Benchmark for SrAgSeF (P4/nmm)

Lattice constant a
- calculated, DFT (PBE): 4.202 Å
- expt.: 4.165 Å

Lattice constant c
- calculated, DFT (PBE): 9.366 Å
- expt.: 9.255 Å